DFT results

DFT-PBEsol gives yttrium indium oxide (space group Pm) a ΔE_f of -2.58 eV atom⁻¹.

MACE-MPA-0 (machine-learned potential) gives RuPtO4 (ruthenium platinum oxide) (space group Cmmm) a ΔE_f of -0.89 eV atom⁻¹.

PET-OMat-S (machine-learned potential) gives WSSe (space group P-3m1) (remark: doubtful: it includes the strain energy of another functional's geometry) a ΔE_f of -0.65 eV atom⁻¹.

MACE-MPA-0 (machine-learned potential) predicts that Cs4SnPb3Cl12 (cesium tin lead chloride) (space group Im-3m) has a ΔE_f of -1.63 eV atom⁻¹.

DFT-PBE gives Hf2ZrGeSi2N8 (space group C2) a ΔE_f of -1.12 eV atom⁻¹.

DFT-PBEsol gives AgCu2Sn2 (space group C2/m) a ΔE_f of 0.06 eV atom⁻¹.

r²SCAN+rVV10 gives NbWTi2O8 (space group Pm) (remark: doubtful: it includes the strain energy of another functional's geometry) a ΔE_f of -2.86 eV atom⁻¹.

MACE-MPA-0 (machine-learned potential) gives a two-dimensional structure of Pb2SeSO6 a ΔE_f of -1.23 eV atom⁻¹.

DFT-r2SCAN gives violarite (Ni2FeS4) (space group Fd-3m) (remark: doubtful: it includes the strain energy of another functional's geometry) a ΔE_f of -0.41 eV atom⁻¹.

PBE+D3(BJ) gives rock-salt potassium fluoride (remark: doubtful: it includes the strain energy of another functional's geometry) a ΔE_f of -2.80 eV atom⁻¹. Experimentally, it has a formation enthalpy of -567 kJ/mol, or -2.94 eV/atom (298.15 K, National Bureau of Standards evaluated thermochemical data).

DFT-PBE predicts that Ta2NbN3 (tantalum niobium nitride) (space group Amm2) (remark: doubtful: it includes the strain energy of another functional's geometry) has a ΔE_f of -1.23 eV atom⁻¹.

DFT-PBE gives CrB-type NbB (space group Cmcm) (remark: doubtful: it includes the strain energy of another functional's geometry) a ΔE_f of -0.76 eV atom⁻¹.

DFT-PBEsol predicts that GeSiO4 (space group Pc) has a ΔE_f of -2.28 eV atom⁻¹.

DFT-PBE predicts that zirconium titanate (space group Pc) has a ΔE_f of -3.22 eV atom⁻¹. In the lab, ZrTiO4 (Pbcn) shows a formation enthalpy of -2024.1 kJ/mol (298 K).

PET-MAD-S 1.6 (machine-learned potential) gives hawleyite (cadmium sulphide) a ΔE_f of -0.83 eV atom⁻¹. As measured, CdS (F-43m) has a formation enthalpy of -148 kJ/mol (give or take 0.022, at 298 K, by oxide melt solution calorimetry).

DFT-PBEsol predicts that Ag2ClBr (space group R-3m) has a ΔE_f of -0.40 eV atom⁻¹.

DFT-PBEsol predicts that NiAs-type magnesium telluride has a ΔE_f of -0.84 eV atom⁻¹. As measured, MgTe (wurtzite (B4), P63mc) has a formation enthalpy of -208 kJ/mol (298 K).

rev-vdW-DF2 predicts that BiNbTe4 (bismuth niobium telluride) (space group Imma) (remark: doubtful: it includes the strain energy of another functional's geometry) has a ΔE_f of -0.19 eV atom⁻¹.

DFT (LDA) predicts that Zr3MoC4 (zirconium molybdenum carbide) (space group R-3m) (remark: doubtful: it includes the strain energy of another functional's geometry) has a ΔE_f of -0.68 eV atom⁻¹.

SCAN predicts that GaAl3As4 (gallium aluminum arsenide) (space group Pm) (remark: doubtful: it includes the strain energy of another functional's geometry) has a ΔE_f of -0.54 eV atom⁻¹.

MACE-MPA-0 (machine-learned potential) gives RuNiSi4 (ruthenium nickel silicide) (space group P4/mmm) (remark: doubtful: it relaxed to a cell whose proportions differ from the given one's by over 8%) a ΔE_f of -0.37 eV atom⁻¹.

MACE-MPA-0 (machine-learned potential) predicts that Li2ZnGeO4 (space group C2/m) has a ΔE_f of -1.88 eV atom⁻¹.

DFT (LDA) gives Bi2Se2IBr (space group Pmn2_1) (remark: doubtful: it includes the strain energy of another functional's geometry) a ΔE_f of -0.60 eV atom⁻¹.

DFT-PBE gives Cd2InGa3O8 (cadmium indium gallium oxide) (space group R-3m) a ΔE_f of -1.56 eV atom⁻¹.